- Fe2Ge (Pbcm), (100) surface: r2SCAN+rVV10 surface energy 1.3 J/m²
- orthorhombic WMg3P4 (No. 29): r2SCAN+rVV10 energy of formation -0.5 eV per atom
- monoclinic Cr4ScLuSi4 (No. 12): r²SCAN calculated band gap 0.0 eV
- TiTa2Nb2S8 (P-6m2): r²SCAN energy of formation -1.4 eV per atom
- Co3Rh5 (Amm2): r²SCAN volume 13 Å³ per atom
- NaCaY2Mn2Zr2O12 (P1): r²SCAN density 5.13 g/cm³, cohesive energy 6.29 eV/atom, states at Fermi level 0.063 per eV per atom
- tetragonal VZn3O5 (No. 88): r2SCAN+U (remark: the magnetic order is undecided) largest atomic moment 0.76 μB, magnetisation 0.11 T, lead of parallel spins over the best other order 0.0 meV per magnetic atom
- monoclinic MoPtO5 (No. 14): r2SCAN+rVV10 volume 12 Å³ per atom
- monoclinic Rh2Nb2B3 (No. 7): r²SCAN volume 11 Å³ per atom
- tetragonal Cu2RaO3 (No. 141): r2SCAN+U calculated least direct gap 1.48 eV
- monoclinic Hf2O12C4 (No. 14): r2SCAN+rVV10 volume 13 Å³ per atom
- orthorhombic Ga3S4 (No. 58): r2SCAN+rVV10 density 3.39 g/cm³, energy above competing phases 19 meV/atom, cohesive energy 3.84 eV/atom
- (010) orthorhombic AgNdBaTe3 surface (No. 63): r2SCAN+rVV10 surface energy 0.6 J/m²
- triclinic PtScGe2As5 (No. 2): r2SCAN+rVV10 density 6.52 g/cm³, energy above competing phases 53 meV/atom, cohesive energy 4.28 eV/atom, states at Fermi level 0.05 per eV per atom
- Sm2ScCoNiSi3 (Cmc21): r²SCAN shear modulus 49.8 GPa, Young's modulus 129 GPa
- monoclinic TiCa3O5 (No. 4), spin polarization neglected: r²SCAN volume 13 Å³ per atom
- triclinic SnBiBa3O4 (No. 1): r²SCAN volume 25 Å³ per atom
- trigonal AlBe2CN (No. 156): HSE06 calculated band gap 3.0 eV
- monoclinic Pt2Co4Ba (No. 12): r²SCAN (remark: the magnetic order is undecided) net moment 1.1 μB per atom
- rhombohedral Ga7Te10 (No. 155): r2SCAN+rVV10 energy of formation -0.4 eV per atom [measured: formation enthalpy -958 kJ/mol (relying on a tabulated enthalpy of Ga₂Te₃, at 298 K, by the electromotive force method)]
- orthorhombic HfSi3 (No. 63): r²SCAN volume 17 Å³ per atom
- monoclinic Sc3Se3S (No. 8): r2SCAN+rVV10 density 4.40 g/cm³, energy above competing phases 4 meV/atom, cohesive energy 5.45 eV/atom, states at Fermi level 0.31 per eV per atom
- trigonal Ti4Li6Te9 (No. 164): r²SCAN volume 26 Å³ per atom
- monoclinic InGdO2 (No. 12): r²SCAN density 7.63 g/cm³, energy above competing phases 69 meV/atom, cohesive energy 5.67 eV/atom, states at Fermi level 0.09 per eV per atom